DFT results

NiRhO2 (space group Pmmm); r²SCAN+U; E_f: -0.85 eV/atom
Li3Cu4Ga2 (space group P-3m1); r2SCAN; E_f: -0.18 eV/atom
Sc6PtCu2 (space group Immm); r2SCAN; E_f: -0.44 eV/atom
K2Na(O2)4 (space group P-1); r2SCAN; E_f: -0.76 eV/atom
Y3Rh2AuZn3 (space group P-62m); r2SCAN; E_f: -0.73 eV/atom
Sr2ZnMnO2S2 (space group P3m1); r2SCAN; E_f: -2.11 eV/atom
ScMgZr2O (space group P4/mmm); r2SCAN; E_f: -1.19 eV/atom
Ti4Ir5Zn (space group P4/mmm); r2SCAN; E_f: -0.85 eV/atom
MoAl5 (space group P321); r2SCAN; E_f: -0.26 eV/atom
Y4NiSe3 (space group Cmmm); r2SCAN; E_f: -1.61 eV/atom
TiIr5 (space group Cmmm); r2SCAN; E_f: -0.49 eV/atom
Zr2CrAl3 (space group P63/mmc); r2SCAN; E_f: -0.47 eV/atom
NaBi2SbO6 (space group R3); r2SCAN; E_f: -1.51 eV/atom
Sc2CSb (space group P6_3/mmc); r2SCAN; E_f: -0.87 eV/atom
NaTl4Np3O12 (space group Im-3m); r2SCAN; E_f: -2.27 eV/atom
CeRhC2 (space group P43); r2SCAN; E_f: -0.42 eV/atom
ordered Cs0.2K0.8I (space group Immm); r²SCAN+rVV10; E_f: -1.69 eV/atom
Cs2NpCl4F2 (space group I4/mmm); r²SCAN+U; E_f: -2.71 eV/atom
MgNbRuAl (space group F-43m); r2SCAN; E_f: -0.37 eV/atom
V6GaAl2 (space group P-1); r2SCAN; E_f: -0.20 eV/atom
ordered Y2Mg0.5Zn0.5Ag (space group R-3m); r2SCAN; E_f: -0.27 eV/atom
Ca3Ir(CN)3 (space group P6_3/m); r2SCAN; E_f: -0.75 eV/atom
LiTl3Sb2S6 (space group C2/m); r2SCAN; E_f: -0.47 eV/atom
Co2TiGa (space group P4/mmm); r2SCAN; E_f: -0.38 eV/atom [measured: Co2TiGa (Fm-3m): formation enthalpy -216.8 kJ/mol, or -0.5617 eV/atom (powder, 298 K, high-temperature direct synthesis calorimetry)]